How well do first-principles methods describe CsAlBr4 (Pnma)?

Volume. Calculations give 41.75 Å³/atom with DFT-PBE, 37.33 Å³/atom with PET-OMAD-S (machine-learned potential), 36.82 Å³/atom with WC, 37.2 Å³/atom with DFT-PBEsol, 36.49 Å³/atom with r2SCAN+rVV10 and 34.28 Å³/atom with PET-OMAD-S+D3(BJ) (machine-learned potential). Measurements give 38.05 Å³/atom (293 K, diffraction).